When BPO4 (I-4) is measured, the volume is 10.38 Å³/atom (diffraction). Calculations on cristobalite-type BPO4 (space group I-4) with LAK yield an atomic volume of 10.4 A^3/atom.
In the lab, OsO4 (C2) shows a volume of 16.43 Å³/atom (diffraction). Calculations on the osmium oxide OsO4 (space group No. 15) with DFT (r2SCAN) yield an atomic volume of 16.2 A^3/atom.
Experiment gives V (Im-3m) a volume of 13.89 Å³/atom (diffraction). Calculations on V (space group Im-3m) with optB86b-vdW yield an atomic volume of 13.1 A^3/atom.
Experiment gives Mn15Si26 (I-42d) a volume of 12.18 Å³/atom (diffraction). Calculations on Nowotny chimney-ladder Mn15Si26 with vdW-DF2 yield an atomic volume of 12.7 A^3/atom.
Experiment gives Zn2Te3O8 (C2/c) a volume of 14.82 Å³/atom (diffraction). Calculations on Zn2Te3O8 (space group C2/c) with hybrid DFT (HSE06) yield an atomic volume of 15.2 A^3/atom.
Measurements on RhAs3 (Im-3) find a volume of 18.86 Å³/atom (diffraction). Calculations on the rhodium arsenide RhAs3 (space group No. 204) with HSE06+D3 yield an atomic volume of 18.2 A^3/atom.
Experiment gives Mg (P63/mmc) a volume of 23.79 Å³/atom (diffraction). With HSE06+D3, we obtain for hexagonal close-packed Mg an atomic volume of 21.3 A^3/atom.
Experimentally, Li2Pt3B (P4332) has a volume of 12.84 Å³/atom (diffraction). With LAK, we obtain for the lithium platinum boride Li2Pt3B (space group No. 212) an atomic volume of 13.5 A^3/atom.